C6H6KLiO7 (P-1): theory against experiment

Volume
- calculated, r2SCAN+rVV10: 9.4 Å³/atom
- measured: 9.89 Å³/atom (300 K, diffraction)